Calculated properties

CsErSe4 [P4/nbm]; PBEsol (remark: not the ground state); lattice constant a: 6.134 Å; lattice constant c: 8.989 Å; density: 6.050 g/cm³; mean distance to the nearest neighbour: 2.699 Å; mean distance from Se to its nearest neighbour: 2.403 Å
orthorhombic RuCoPt₃Al₅ [Amm2, no. 38]; PET-OMat-S (machine-learned potential); shear modulus (Hill average): 59.86 GPa; Young's modulus (Hill average): 161.8 GPa; highest zone-centre vibration of the computed cell: 352.3 cm⁻¹; Poisson's ratio (Hill average): 0.352; longitudinal speed of sound in a polycrystal: 4.979 km/s; transverse speed of sound in a polycrystal: 2.381 km/s
2H-MoS2 [P63/mmc], neutral Mo vacancy, 24-atom cell; HSE06 (remark: doubtful: the moment doesn't fit the electron count, so bands are partly filled on this k-mesh); theoretical gap between filled and empty levels: 0.000 eV; net spin moment of the cell: 1.5 μB; largest spin moment on one atom: 0.149 μB
monoclinic Sb₂SSeI₂ [P2₁/m, no. 11], neutral antisite Se on the S sublattice, 24-site supercell, all Δμ = 0 relative to the elemental phases; r2SCAN+D3(BJ)+SOC (remark: doubtful: it includes the strain energy of another functional's geometry); formation energy: 0.21 eV
monoclinic MgSiO₃ (magnesium metasilicate) [C2/m, no. 12]; HSE06@PBE; theoretical band gap: 6.32 eV; vs experiment: MgSiO3 (enstatite, Pbca): band gap = 8.8 eV (300 K, normal-incidence specular reflectance)
monoclinic CoAuAs₂S₂ [P2₁, no. 4]; MACE-MPA-0 (machine-learned potential) (remark: without LO-TO splitting); highest zone-center phonon frequency: 327 cm-1
monoclinic BaNi₂As₂ (110) [C2/m, no. 12], 11.8-Å-thick slab; PBEsol; work function: 4.20 eV
monoclinic TaWGe₂Si₂ [C2/m, no. 12]; MACE-MPA-0 (machine-learned potential); bulk modulus: 190 GPa
triclinic InAl₄GaN₆ [P1, no. 1]; PET-MAD-S 1.6+D3(BJ) (machine-learned potential); formation energy: -1.25 eV/atom
In3P2Sb [P3m1]; r2SCANh; theoretical gap between filled and empty levels: 0.199 eV
trigonal CdHg₃Zn₂Te₆ [P3m1, no. 156], neutral Hg-site vacancy (site 1 of 3), calculated in a cell of 36 atoms; AM05 (remark: doubtful); net spin moment of the cell: 0.356 μB; largest spin moment on one atom: 0.073 μB
2H-tantalum(IV) sulfide, free-standing 2D crystal, number of layers: 1; WC; work function: 5.94 eV; vs experiment: TaS2 (P63/mmc): work function = 5.6 eV